Simulation summary

compound, symmetry, system, method, remark, result, experimental value
SrSnTi₂O₆, "P4/mmm, No. 123", 2 GPa, PBE, -, volume 12.2 Å³/atom, -
Mg₄HfSiO₈, "C2/m, No. 12", -, PBE, -, shortest distance from O to its first shell of neighbours 1.796 Å; longest distance from O to its first shell of neighbours 2.133 Å, -
WSSe, "P-6m2, No. 187", -2% biaxial strain parallel to (0001), PBE0, -, theoretical band gap 2.13 eV, "WSSe (P3m1): optical gap = 1.89 eV (film, 1 layer, 4 K, reflectance contrast and photoluminescence)"
InAlSe₃, "R-3, No. 148", -, PBEsol, -, bulk modulus 71 GPa, -
TiTaVSi₆, "P2, No. 3", -, PET-MAD-S 1.6 (machine-learned potential), -, lowest optical phonon at the zone centre (negative if imaginary) 145.9 cm⁻¹, -
InGaS₂, -, "sheet, +1% in-plane biaxial strain", PBEsol, doubtful, ionization energy 6.47 eV, -
WSeTe, -, "sheet, +2% in-plane uniaxial strain perpendicular to the shortest lattice vector", HSE06, -, theoretical smallest direct gap 1.857 eV, -
Pb2SnTiO6, P21/c, "+3% biaxial strain in the (001) plane, other dimensions held", PBEsol, -, mean distance to the nearest neighbour 2.147 Å; shortest distance from Pb to its first shell of neighbours 2.607 Å; longest distance from Pb to its first shell of neighbours 2.902 Å, -
InGaP₂, "P3m1, No. 156", -1.5% biaxial strain parallel to (0001), PBEsol, without LO-TO splitting, top optical phonon 372 cm-1, "unstrained InGaP2 (alloy, F-43m): highest zone-centre phonon = 372 cm⁻¹ (infrared transmission)"
SnO₂, "P3₁21, No. 152", -0.5% biaxial strain parallel to (10-10), PBE, -, "energy relative to the unstrained cell 0.063 meV/atom; mean in-plane stress, positive in tension -0.148 GPa", -
TiTa, "P-6m2, No. 187", -, r2SCAN, doubtful: it includes the strain energy of another functional's geometry, energy of formation 0.16 eV/atom, -
wurtzite CdSe, -, -, PBE, -, lattice constant a 4.374 Å; lattice constant c 7.142 Å; density 5.371 g/cm³; mean distance to the nearest neighbour 2.677 Å, "a = 6.05 Å, density = 5.66 g/cm³"
Sr₂CuO₂I₂, -, "sheet, +1% in-plane biaxial strain", PBE+D3(BJ), doubtful, density of states within about 0.2 eV of the Fermi level 0.149 states/eV per atom, -
Sc₄SeTe₅, "Cm, No. 8", -, LDA, doubtful: it includes the strain energy of another functional's geometry, energy of formation -1.17 eV/atom, -
Na₃BS₃, "C2/c, No. 15", +3% [001]/[010] shear strain, PBEsol, -, theoretical band gap 2.48 eV, -
TaNbN₂, "P-6m2, No. 187", "P-6m2 ordering, 25% unlike pairs", WC, -, density of states within about 0.4 eV of the Fermi level 0.189 states/eV per atom, -
Mg₄SiGe, "R-3m, No. 166", -, PBE, -, volume 21.7 Å³/atom, -
GdGa₂AlO₆, "R3, No. 146", -, PBEsol, -, volume 10.3 Å³/atom, -
CuIn₂Al₃O₈, "Cm, No. 8", -1.6% biaxial strain parallel to (001), PBE, -, theoretical band gap 0.00 eV, -
La₃ScO₆, "Cm, No. 8", lattice parameters set to La₃YO₆ values, PBEsol, doubtful, hole mass (harmonic mean over directions) 3.284 m_e, -
CdPbTe₂, "P3m1, No. 156", -, WC, -, hole mass (harmonic mean over directions) 0.771 m_e, -
ZrPtS₄, "C2/m, No. 12", +1.5% biaxial strain parallel to (100), LDA (VWN), -, theoretical smallest direct gap 0.597 eV, -
PbTe, "P6₃/mmc, No. 194", -, rSCAN, doubtful: it includes the strain energy of another functional's geometry, energy relative to the rocksalt structure 118.2 meV/atom, -
spinel CdAl₂O₄, -, uniaxial strain ∥ [001]: +1.6%, HSE06@PBE, -, theoretical band gap 4.38 eV, -
MnFeNi2, I-4m2, +3.6% biaxial strain in the (001) plane, CHGNet 0.3.0 (machine-learned potential), not the ground state; doubtful: it relaxed to a cell whose proportions differ from the given one's by over 8%, "energy relative to the unstrained cell 5.322 meV/atom; mean in-plane stress, positive in tension 1.685 GPa", -
rock-salt YAs, Fm-3m, -, rSCAN, without LO-TO splitting, top optical phonon 177 cm-1, -
Ru2Cl5Br, Amm2, -, rev-vdW-DF2, -, theoretical band gap 0.00 eV, -
AlGaO₃, "R3c, No. 161", uniaxial strain ∥ [0001]: +0.5%, LDA, -, "hole mass (harmonic mean over directions) 1.441 m_e; energy relative to the unstrained cell 0.205 meV/atom; uniaxial stress, positive in tension 1.779 GPa", -
Al₂InN₃, "Cmc2₁, No. 36", +3% biaxial strain parallel to (001), MACE-MPA-0 (machine-learned potential), -, lowest optical phonon at the zone centre (negative if imaginary) 115.6 cm⁻¹, -
Ni3Cu4, I4/mmm, -, LDA, doubtful: it includes the strain energy of another functional's geometry, energy of formation 0.02 eV/atom, -
Cd₅ZnS₆, "R3, No. 146", -1% biaxial strain parallel to (0001), PBE+D3(BJ), -, mean electron mass 0.14 m_e, -
WMo₃, "P2/m, No. 10", -3% biaxial strain parallel to (001), PBEsol, -, volume 15.0 Å³/atom, -